Np(IO3)4 (P42/n): theory against experiment

Volume
- calculated, r2SCAN+rVV10: 14.87 Å³/atom
- experiment: 15.23 Å³/atom (193 K, diffraction)